According to DFT-PBE, tetragonal Li₂TaPO₆ in P4/m has a lowest Γ-point phonon frequency excluding acoustic modes (imaginary reported as negative) of -526.6 1/cm.
According to DFT-PBE, rock-salt InN in Fm-3m has a ρ of 8.182 g/cm3, a mean NN distance of 2.356 Å, a cell length a of 4.711 Å and a shortest distance between indium and a neighbouring atom of 2.356 Å. As measured, InN (wurtzite, P63mc) has a density of 6.78 g/cm³.
According to MACE-MPA-0+D3(BJ) (machine-learned potential), monoclinic LaAlSi₂O₇ in C2 has an incompressibility of 145 GPa.
According to DFT (LDA), rhombohedral Cd₃HgSTe₃ in R3m has an average volume per atom of 30.3 Å³/atom.
At the DFT-PBE level, cubic STO in Pm3̄m (+1% equibiaxial strain in (001), other strain components zero) shows an energy relative to the unstrained structure of 2.743 meV per atom and a half-trace of the in-plane stress tensor (compression negative) of 3.862 GPa.
At the PET-MAD-S 1.6 (machine-learned potential) level, Heusler AuCuZn₂ in Fm3̄m (remark: without LO-TO splitting) shows a highest optical phonon frequency at Γ of 166 1/cm.
At the EDIP (force field) level, 14H-silicon carbide (uniaxially strained by +1.6% along [11̄00], zero transverse strain) shows an energy relative to the unstrained structure of 3.549 meV per atom and a uniaxial stress σ (positive in tension) of 6.784 GPa.
According to SevenNet-0 (machine-learned potential), monoclinic HfNbO₄ in P2₁/c has an average volume per atom of 12.6 Å³/atom.
At the DFT-PBE level, PdNiGaAg in Cm shows a DOS within ~0.2 eV of E_F of 0.506 states/eV per atom and an average band velocity magnitude at E_F of 5.166 10⁵ m/s.
According to PET-OMAD-S+D3(BJ) (machine-learned potential), monoclinic In₄GaAs₃Sb₂ in Cm has a Hill shear modulus of 23.52 GPa and a VRH Young's modulus of 61.65 GPa.
At the DFT-PBE level, cubic AlB₃P₄ in P4̄3m (uniaxially strained by +4.5% along [111], zero transverse strain) shows an electron effective mass of 0.36 m₀.
According to CHGNet 0.3.0 (machine-learned potential), monoclinic titanium orthosilicate in C2 ((001) plane strained biaxially by -1%) has an average volume per atom of 20.4 Å³/atom.
At the DFT-PBEsol level, trigonal InAl₂Sb₃ in P3m1 (uniaxially strained by +1% along [0001], zero transverse strain) shows a mean NN distance of 2.702 Å, a shortest Sb–X distance (X in the first shell) of 2.674 Å and a d_max from Sb to its first coordination shell of 2.831 Å.
At the DFT-PBEsol level, Th2BiN2 in I4/mmm (at 2 GPa) shows a DOS within ~0.2 eV of E_F of 0.177 states/eV per atom.
At the PET-OMat-S (machine-learned potential) level, tetragonal ThCu₂Sn₂ in P4/nmm ((001) plane strained biaxially by -2%) shows an average volume per atom of 20.7 Å³/atom.
At the DFT-PBE level, Ta2WMoP4 in Pm shows a cell length a of 5.831 Å, a unit-cell edge length b of 3.344 Å, a c lattice constant of 6.344 Å, a ρ of 10.28 g/cm3, a mean NN distance of 2.476 Å and a conventional unit cell angle β of 90.06 deg.
At the rev-vdW-DF2 level, KGaO2 in P4/mmm shows a formation energy of -1.49 eV/atom.
At the HSE06@PBE level, Ga3PAs2 in P3m1 (-1.5% biaxial strain in the (0001) plane) shows a calculated E_g^dir of 1.425 eV.
According to DFT-PBEsol, tetragonal Zn₄GeSiO₈ in I4̄ (+3% [100] uniaxial strain) has a c lattice constant of 6.471 Å, a ρ of 4.938 g/cm3, a mean NN distance of 1.780 Å, a shortest Ge–X distance (X in the first shell) of 1.763 Å, a d_max from Ge to its first coordination shell of 1.764 Å and a mean transverse normal strain of -1.260 %.
According to GW (G0W0@PBE), Hf3SiO8 in P-4m2 has a calculated band gap of 3.24 eV.
At the r²SCAN+D3(BJ) level, Sn2Se3Te in P-3m1 (on the lattice of Pt2Se3Te) (remark: doubtful) shows a DOS within ~0.4 eV of E_F of 0.265 states/eV per atom.
According to DFT-PBE, trigonal lithium thiogallate in P3m1 has an average volume per atom of 20.6 Å³/atom. Measurements on LiGaS2 (Pna21) find a volume of 20.01 Å³/atom (diffraction).
At the DFT (LDA) level, cubic NiAg in Pm3̄m (remark: doubtful: it includes the strain energy of another functional's geometry) shows an energy relative to the P4/mmm phase of 21.92 meV per atom.
At the DFT-PBEsol level, rhombohedral CdZnS₂ in R3m shows a cell length a of 3.941 Å, a c lattice constant of 19.56 Å, a ρ of 4.581 g/cm3, a mean NN distance of 2.371 Å, a shortest S–X distance (X in the first shell) of 2.310 Å and a d_max from S to its first coordination shell of 2.513 Å.
According to DFT-PBEsol, YSc2Ga2N5 in R-3m has an incompressibility of 204 GPa.
According to DFT-PBEsol, CrB-type VB in Cmcm has a DOS within ~0.2 eV of E_F of 0.308 states/eV per atom and an average band velocity magnitude at E_F of 3.877 10⁵ m/s.
According to HSE03, orthorhombic Co₂RuO₄ in Imma has a magnetic moment per atom of 0.39 μB/atom.
According to DFT-PBEsol, orthorhombic nickel monosilicide in Pmmn has a cell length a of 2.956 Å, a unit-cell edge length b of 3.272 Å, a c lattice constant of 4.676 Å, a ρ of 6.372 g/cm3, a mean NN distance of 2.333 Å and a shortest Si–X distance (X in the first shell) of 2.333 Å. In experiments on it, a = 3.027 Å (powder XRD, on the paper's own axes). In experiments on NiSi (orthorhombic, Pnma), the density is 5.92 g/cm³ (theoretical density).
According to DFT-PBEsol, tetragonal HfZr₃Se₈ in P4/mmm (remark: doubtful) has a DOS within ~0.4 eV of E_F of 0.454 states/eV per atom.
According to MACE-MPA-0 (machine-learned potential), monoclinic Ag₂AuSn in Pm has a lowest Γ-point phonon frequency excluding acoustic modes (imaginary reported as negative) of 40.66 1/cm.
According to WC, trigonal selenium in P3₁21 has a calculated band gap of 0.23 eV. As measured, Se (grey (trigonal), P3121) has a band gap of 1.8 eV.
According to PBE0@PBE, monoclinic AlB₇N₆P₂ in Cm has a calculated band gap of 2.25 eV.